InH2F (#123), ε_[001] = +1.5%, uniaxial by r2SCAN → average volume per atom 15.3 Å³/atom
CaSO4 (#216) by MACE-MPA-0+D3(BJ) (machine-learned potential) → average volume per atom 25.4 Å³/atom; vs measured: CaSO4 (Cmcm): volume 12.72 Å³/atom (diffraction)